Calculated properties

compound  symmetry  case  functional  remark  result  experiment
trigonal TaWSSe3  P-3m1, #164  under an applied pressure of 2 GPa  r2SCAN+D3(BJ)  -  ΔV/V0 -3.826 %  -
hexagonal Sc3CuSiS7  P6_3, #173  shear strain of +1.12% between the [1-100] and [11-20] directions  r2SCAN  -  strain energy 0.309 meV atom⁻¹; shear stress 0.444 GPa  -
rhombohedral MgMnIn4Se8  R3m, #160  -  r2SCAN  not the ground state  magnetic moment per atom 0.36 μ_B/atom  -
orthorhombic dibismuth triselenide (Bi2Se3)  Pccn, #56  -  r2SCAN  doubtful  me* 0.27 mₑ  Bi2Se3 (trigonal, R-3m): electron mass = 0.15 m_e (density-of-states)
RbClF6  R-3m  on the lattice of KClF6  HSE06  -  calculated band-gap energy 4.43 eV  -
trigonal Mg3Nb6O11  P-3m1, #164  -0.75% biaxial strain parallel to (0001)  PBEsol  -  atomic volume 11.6 Å3/atom  unstrained Mg3Nb6O11 (P-3m1): volume = 11.80 Å³/atom (diffraction)
MgTiCdGa  Pmmm  -1.5% biaxial strain in the (010) plane  r2SCAN  -  lattice parameter a 3.920 Å; length of lattice vector b 4.138 Å; lattice constant c 4.288 Å; density 6.072 g/cm³; mean nearest-neighbour distance 2.850 Å; smallest first-neighbour distance of titanium 2.850 Å  -
rhombohedral LiLa2NbO6  R3, #146  -  r2SCAN  doubtful  formation enthalpy -3.37 eV/atom  -